First-principles data

trigonal W4SSe7 [P3m1] by SOGGA11 (remark: doubtful: it includes the strain energy of another functional's geometry) => ΔH_f -0.27 eV per atom
InNbO4 [P2/c] by OFR2 => average volume per atom 12.1 Å³ per atom [observed: volume 11.96 Å³/atom (diffraction)]
tetragonal CuKCl2 [I-42d] by PBEsol => hole effective mass m_h* harmonically averaged over directions 1.714 m_e, Hill shear modulus 8.35 GPa, VRH-averaged elastic modulus E 22.50 GPa, c11 53.20 GPa, c12 28.37 GPa
rhombohedral Pb4SSe2Te [R3m], at a pressure of 6 GPa by vdW-DF-cx => average volume per atom 26.5 Å³ per atom
cubic AlPtTa [F-43m], cell parameters taken from TaPtGa by DD-r²SCANH => calculated bandgap 1.01 eV
cubic FeSc [Pm-3m] by PBEsol (remark: without LO-TO splitting) => highest-frequency Γ mode without LO–TO splitting 243 cm-1
tetragonal Pt4MoW [P4/mmm], +2.4% [001] uniaxial strain by EAM (force field) => lowest optical phonon frequency at Γ (imaginary shown as negative) 43.94 cm-1
tetragonal Mg2CaEuSr2 [I4/mmm] by HSE06 (remark: not the ground state) => average volume per atom 40.9 Å³ per atom
orthorhombic Sn [Cmce] by LDA => calculated bandgap 0.00 eV [observed: Sn (α): band gap 0.0 eV (300 K, direct)]
In2Al5As4Bi3 [R3m], -1.6% uniaxial strain along [1-100] by MACE-MPA-0 (machine-learned potential) => energy difference ΔE with respect to the unstrained lattice 1.022 meV/atom, uniaxial stress σ (positive in tension) -0.720 GPa
rock-salt RbI [Fm-3m] by HSE06 => calculated smallest valence-to-conduction band gap at the same k-point 4.925 eV [observed: band gap 6.1 eV (rocksalt)]
tetragonal CdZnZrY [I4/mmm] by HSE06 => calculated bandgap 0.00 eV
monoclinic WNbS4 [P2/m] by SevenNet-0 (machine-learned potential) (remark: doubtful: it includes the strain energy of another functional's geometry) => alloy formation enthalpy from the R-3m parent compounds NbS2 and WS2 6.090 meV/atom
orthorhombic CdZr4Sc [Cmmm] by HSE06 (remark: doubtful: it relaxed to a cell whose proportions differ from the given one's by over 8%) => N(E) within ~0.2 eV of E_F 0.549 states/eV per atom
LiCuAl2S4 [I-4] by MS0 => average volume per atom 18.9 Å³ per atom
orthorhombic Cu2GeS3 [Cmc2_1] by PET-OMat-S (machine-learned potential) => Hill shear modulus 32.20 GPa, VRH-averaged elastic modulus E 84.21 GPa, isotropic Poisson ratio (VRH) 0.307, longitudinal wave velocity of the polycrystalline aggregate 5.152 km s⁻¹, transverse wave speed c_T in a polycrystalline solid 2.716 km s⁻¹, θ_D from elastic constants 340.3 K [observed: Cu2GeS3 (Cc): Debye temperature 254 K (300 K); Cu2GeS3 (high-temperature cubic, F-43m): longitudinal speed of sound 5.66 km/s (polycrystal, ultrasonic)]